Computed values

[r²SCAN] Ca2TiPbO6 (#123): ΔEf = -2.5 eV per atom
[WC] cubic perovskite LAO, +3% uniaxial strain along [001]: V/N = 11 A^3/atom [experimental value: unstrained LaAlO3 (Pm-3m): volume 11.08 Å³/atom (diffraction)]
[GGA-PBE] Mn2NiO3 (#164), -2.4% uniaxial strain along [0001], other dimensions held (remark: doubtful: the cells may differ in a second way, such as a distortion that only some of them made, so their differences needn't come from the stated change): magnetic moment = 1.7 μB per atom
[GGA-PBE] Na2AlInSi4O12 (C2): conduction-band effective mass = 0.44 mₑ
[GGA-PBEsol] CCoTS (Cu2CoSnS4) (#5): ΔEf = -0.4 eV per atom
[GGA-PBE] Ga3Al2Sb5 (#119) (remark: doubtful: the gap is so narrow that the bands may be inverted): conduction-band effective mass = 0.02 mₑ
[PET-MAD-S 1.6 (machine-learned potential)] HfTaNb2N4 (#156): elastic stiffness constant C44 = 175.2 GPa
[DFT-LDA] TaVS5 (Pm): average distance from the S site to the atoms in its nearest-neighbour shell = 2.358 Å